Calculated properties

[EV93] Nb4Ta2Al (C2/m, No. 12): density of states within about 0.2 eV of the Fermi energy = 0.969 states/eV per atom
[DFT-r2SCAN] B2 MoTa: density of states within about 0.2 eV of the Fermi energy = 0.637 states/eV per atom, avg. Fermi velocity vF = 7.515 10⁵ m/s
[WC] InPd2Li (Fm-3m, No. 225), with the lattice vectors of ZrPd2In: density of states within about 0.2 eV of the Fermi energy = 0.461 states/eV per atom, avg. Fermi velocity vF = 7.056 10⁵ m/s
[DFT-PBEsol] Cd2SnFe3 (P4/mmm, No. 123): density of states within about 0.2 eV of the Fermi energy = 1.173 states/eV per atom, spin polarization near the Fermi level = -64.17 %, maximum site-projected spin moment = 2.646 Bohr magnetons, orbital magnetic moment of the most magnetic element = 0.098 Bohr magnetons
[DFT-HSE06] WP2 (Cmc21), +2.25% shear strain between [001] and [100]: density of states within about 0.2 eV of the Fermi energy = 0.120 states/eV per atom
[DFT-PBEsol] NbWGaC (Pm): density of states within about 0.2 eV of the Fermi energy = 0.451 states/eV per atom
[DFT-r2SCAN] Nb3Pt2 (P63/mmc): density of states within about 0.2 eV of the Fermi energy = 0.847 states/eV per atom, Hill shear modulus = 28.38 GPa, E_Hill = 80.98 GPa, C11 = 190.0 GPa, C12 = 178.0 GPa, C13 = 164.9 GPa
[DFT-r2SCAN] Ru3Hf5 (P4/mmm, No. 123), with the lattice vectors of Ti5Ru3: density of states within about 0.2 eV of the Fermi energy = 0.521 states/eV per atom, Hill shear modulus = 141.5 GPa, E_Hill = 371.7 GPa, C11 = 557.6 GPa, C12 = 228.9 GPa, C13 = 240.1 GPa
[vdW-DF-C09] FeBaN3 (Pmc21, No. 26): density of states within about 0.2 eV of the Fermi energy = 0.285 states/eV per atom
[DFT-r2SCAN] Cu2PtAg (P2/c, No. 13), (001) plane strained biaxially by -1%: density of states within about 0.2 eV of the Fermi energy = 0.345 states/eV per atom, E_strained − E_unstrained = 2.615 meV atom⁻¹, average in-plane stress (tensile positive) = -2.968 GPa
[DFT-PBEsol] Ti2CoPd2Si4 (P-3m1), +0.8% uniaxial strain along [11-20]: density of states within about 0.2 eV of the Fermi energy = 0.596 states/eV per atom, E_strained − E_unstrained = 0.341 meV atom⁻¹, uniaxial stress (+ tensile, − compressive) = 1.131 GPa
[WC] CaZn2Si2 (I4/mmm): density of states within about 0.2 eV of the Fermi energy = 0.204 states/eV per atom
[DFT (LDA)] Ga3Ir2Fe (P4/mmm, No. 123): density of states within about 0.2 eV of the Fermi energy = 0.418 states/eV per atom
[BEEF-vdW] GaMoO4 (Cmmm, No. 65): density of states within about 0.2 eV of the Fermi energy = 0.241 states/eV per atom
[DFT-r2SCAN] Cu2NiTi (P21/m, No. 11), (001) plane strained biaxially by +0.5%: density of states within about 0.2 eV of the Fermi energy = 0.597 states/eV per atom, E_strained − E_unstrained = 0.525 meV atom⁻¹, average in-plane stress (tensile positive) = 1.384 GPa
[MS-PBEl] CoPt3 (Pm-3m), +1% uniaxial strain along [001], other dimensions held: density of states within about 0.2 eV of the Fermi energy = 1.383 states/eV per atom, avg. Fermi velocity vF = 3.222 10⁵ m/s, spin polarization near the Fermi level = -49.70 %, maximum site-projected spin moment = 2.196 Bohr magnetons; vs experimental value: unstrained CoPt3 (L1_2 ordered, Pm-3m): ordered moment = 1.64 μB (for Co, bulk, chemically ordered, polarized neutron scattering)
[mBEEF] Cd4PbTe5 (R-3m), at 4.5 GPa (remark: doubtful): density of states within about 0.2 eV of the Fermi energy = 0.240 states/eV per atom
[MS-B86bl] FeNi (P42/mmc, No. 131), relaxed from P42/mmc: density of states within about 0.2 eV of the Fermi energy = 0.562 states/eV per atom, spin polarization near the Fermi level = -45.01 %, maximum site-projected spin moment = 2.869 Bohr magnetons; vs experimental value: FeNi (alloy, Fm-3m): ordered moment = 2.6 μB (for Fe, neutron diffuse scattering)
[rSCAN] RuTaHf2 (P4/mmm, No. 123): density of states within about 0.2 eV of the Fermi energy = 0.837 states/eV per atom, avg. Fermi velocity vF = 4.398 10⁵ m/s
[HSEsol] Bi3In3Cu (Fmm2, No. 42): density of states within about 0.2 eV of the Fermi energy = 0.411 states/eV per atom
[AM05] D019 InTi3, [1-100] axis strained uniaxially by +0.5%: density of states within about 0.2 eV of the Fermi energy = 0.995 states/eV per atom
[DFT-HSE06] TaRb2Br6 (Fm-3m, No. 225), with the lattice vectors of Cs2TaBr6: density of states within about 0.2 eV of the Fermi energy = 1.098 states/eV per atom, C44 = 5.20 GPa
[LDA (VWN)] Re7V2 (P-3m1, No. 164), (0001) plane strained biaxially by -2.4%, remaining dimensions unchanged: density of states within about 0.2 eV of the Fermi energy = 0.791 states/eV per atom
[r²SCAN+rVV10] Ta3C4 (Immm) (remark: doubtful: the cell's symmetry or starting geometry may have kept it from a lower structure): density of states within about 0.2 eV of the Fermi energy = 0.373 states/eV per atom